In<sub>2</sub>AlGaSb<sub>3</sub>As (#8) | PET-OMat-S (machine-learned potential) | cell volume per atom 31 A^3/atom
Ca3PbF8 (Cmmm) | LDA (VWN) | computed min. direct gap 4.962 eV
Pt<sub>5</sub>PdGe<sub>2</sub>Si (#38), -1.5% strain applied along the [010] axis | DFT-r2SCAN | distance from platinum to the furthest atom in its first coordination sphere 2.948 Å | average transverse strain 0.668 %
KLaSnRuO<sub>6</sub> (#216) | vdW-DF-cx | N(E) within ~0.2 eV of E<sub>F</sub> 0.418 states/eV per atom | degree of spin polarisation around E<sub>F</sub> -85.65 % | maximum spin magnetic moment on a single atom 1.262 Bohr magnetons
GaAl2N3 (P63mc) | DFT-PBEsol | formation enthalpy -1.2 eV atom⁻¹
As2GaN3 (Pm) | HSEsol | computed band gap 0.0 eV
NbMnB4 (Pmmm), -1.5% uniaxial strain along [010] | MACE-MPA-0 (machine-learned potential) | strain-induced change in total energy 1.466 meV per atom | tension-positive uniaxial stress -3.567 GPa
3C-SiC (F-43m) | PBEsol+D3 | modulus of rigidity (Hill average) 187.7 GPa | Young's modulus E in the Hill approximation 440.7 GPa | elastic stiffness c11 394.8 GPa | elastic stiffness c12 140.7 GPa | elastic stiffness c44 243.7 GPa; vs expt.: shear modulus 168 GPa (β, single crystal, unrelaxed, resolved on {111}<110> slip system, from measured elastic constants), Young's modulus 480 GPa (β (3C), single crystal, whiskers, along whisker axis), C11 395 GPa (3C, single crystal), C12 142 GPa (cubic), C44 236 GPa
RuB<sub>2</sub> (#59), -2.4% strain along [100], no Poisson relaxation | PET-MAD-S 1.6 (machine-learned potential) | strain-induced change in total energy 7.713 meV per atom | tension-positive uniaxial stress -11.85 GPa
ZnMnTe<sub>2</sub> (#47) | DFT-PBE | N(E) within ~0.4 eV of E<sub>F</sub> 0.291 states/eV per atom | maximum spin magnetic moment on a single atom 3.928 Bohr magnetons
SnGeSi<sub>4</sub>N<sub>8</sub> (#6) | DFT-PBEsol | lattice parameter a 7.827 Å | lattice parameter b 3.014 Å | lattice parameter c 7.959 Å | crystal density 4.217 g/cm^3 | mean NN distance 1.760 Å | ∠(a, c) of the conventional cell 119.3 °
Mg<sub>2</sub>CrMoO<sub>8</sub> (#38), -1.5% strain applied along the [100] axis | DFT-HSE06 (remark: doubtful: the run may have ended in a false, metastable or unconverged electronic or spin state) | computed band gap 3.9 eV
MoO<sub>3</sub> (#63), -2.4% equibiaxial strain in (010) | rev-vdW-DF2 | lattice parameter a 3.677 Å | lattice parameter c 3.658 Å | crystal density 4.725 g/cm^3 | mean NN distance 1.787 Å | shortest Mo–neighbor distance in the first coordination shell 1.680 Å | distance from molybdenum to the furthest atom in its first coordination sphere 1.680 Å; vs expt.: unstrained MoO3 (orthorhombic, Pnma): density 4.69 g/cm³
V<sub>9</sub>GaGeSi (#25) | DFT-PBE | cell volume per atom 13 A^3/atom
KNaZn<sub>2</sub>F<sub>6</sub> (#225), +3% strain along [001], no Poisson relaxation | PW91 (remark: doubtful) | orientationally averaged effective hole mass (harmonic average) 1.129 m_e
Mn<sub>2</sub>Te<sub>3</sub> (#148) | LDA (VWN) | N(E) within ~0.2 eV of E<sub>F</sub> 0.833 states/eV per atom | maximum spin magnetic moment on a single atom 2.335 Bohr magnetons
Cu3GeO4 (Cm) | rev-vdW-DF2 (remark: doubtful) | lattice parameter a 5.415 Å | shortest Ge–neighbor distance in the first coordination shell 1.945 Å
TaWN<sub>2</sub> (#156) | DFT-PBE | cell volume per atom 13 A^3/atom
10H-ZnS | DFT-PBEsol | CBM effective mass 0.17 m_e; vs expt.: ZnS (hexagonal (C6v)): electron mass 0.28 m_e (single crystal)
Mn<sub>2</sub>SnTiO<sub>6</sub> (#146) | MACE-MPA-0 (machine-learned potential) | cell volume per atom 12 A^3/atom
SnGe<sub>2</sub>SiO<sub>8</sub> (#12) | rigid-ion Morse (force field) | min. optical phonon freq. at Γ (imag. as negative) 144.2 cm⁻¹
NaCrSe2 (R-3m) | PBEsol+U | computed band gap 0.5 eV
ZrMoCN (#156) | DFT-PBEsol | formation enthalpy -0.5 eV atom⁻¹
Ge<sub>4</sub>NH<sub>4</sub>Cl, two-dimensional crystal | SCAN | computed band gap 1.6 eV
Mn5FeSn2 (Amm2), +1% uniaxial strain along [010] | DFT-PBEsol | magnetization M 1.2 μB per atom
HfTiSi<sub>2</sub> (#65) | DFT (LDA) | formation enthalpy -0.6 eV atom⁻¹
beta-P<sub>4</sub>S<sub>5</sub>, -0.75% strain applied along the [001] axis | rev-vdW-DF2 | strain-induced change in total energy 0.109 meV per atom | tension-positive uniaxial stress -0.171 GPa
InTe (#160), fixed InSe cell | CHGNet 0.3.0+D3(BJ) (machine-learned potential) (remark: without LO-TO splitting) | highest optical phonon frequency at Γ 210 cm⁻¹
W<sub>2</sub>S<sub>3</sub>Se (#8), -1% strain applied along the [010] axis | GFN1-xTB (tight binding) | cell volume per atom 17 A^3/atom
face-centered cubic Au | AM05 | N(E) within ~0.2 eV of E<sub>F</sub> 0.283 states/eV per atom | average Fermi velocity 13.40 10⁵ m/s | modulus of rigidity (Hill average) 24.98 GPa | Young's modulus E in the Hill approximation 71.51 GPa | elastic stiffness c11 191.4 GPa | elastic stiffness c12 163.7 GPa; vs expt.: shear modulus 28 GPa (fcc, polycrystal), Young's modulus 79 GPa (fcc, 293 K, annealed), C11 186 GPa (fcc, single crystal, 298 K), C12 163.1 GPa (fcc, 298 K)
HfZrTi<sub>2</sub>O<sub>8</sub> (#6), -0.8% equibiaxial strain in (001) | DFT-PBE (remark: doubtful) | orientationally averaged effective hole mass (harmonic average) 2.946 m_e
Nb<sub>3</sub>P (#121), pressurized to 20 GPa | DFT-PBEsol | cell volume per atom 15 A^3/atom